First-principles data

| formula | symmetry | case | functional | result | measured |
|---|---|---|---|---|---|
| ScInAlN3 | No. 164 | - | DFT-PBE | softest optical mode frequency at q = 0 (negative if unstable) 81.55 1/cm; average high-frequency dielectric constant 8.762; static refractive index n(0) averaged over directions 2.960 | - |
| HfZrS2Se2 | No. 5 | C2 order with 50% unlike pairs | DFT (r2SCAN) | mean atomic volume 32 Å³ per atom | - |
| MnFe2Co | P3m1 | - | SevenNet-0 (machine-learned potential) | C44 75.97 GPa; Voigt-Reuss-Hill Poisson ratio ν_VRH 0.281; polycrystalline longitudinal sound velocity 5.691 km/s; S-wave velocity of the polycrystalline material 3.140 km/s; θ_D from elastic constants 472.3 K | - |
| hexagonal diamond Si | - | -2.25% biaxial strain in the (0001) plane | MACE-MPA-0 (machine-learned potential) | strain energy 13.89 meV per atom; average in-plane stress (tensile positive) -4.957 GPa | - |
| MgZnO2 | No. 166 | +1% uniaxial strain along [11-20] | HSE06+D3(BJ) | computed direct band gap 4.000 eV | MgZnO2 (alloy, P63mc): band gap = 4.5 eV (film) |
| ScAsSe2Te2 | No. 187 | - | DFT-PBE | computed electronic band gap 0.0 eV | - |
| B2 ScRu | - | - | PET-OMat-S (machine-learned potential) | mean atomic volume 17 Å³ per atom | volume = 16.43 Å³/atom (diffraction) |
| Al7PAs5Sb | No. 8 | on the lattice of Ga7PAs5Sb | TPSS | computed direct band gap 0.999 eV | - |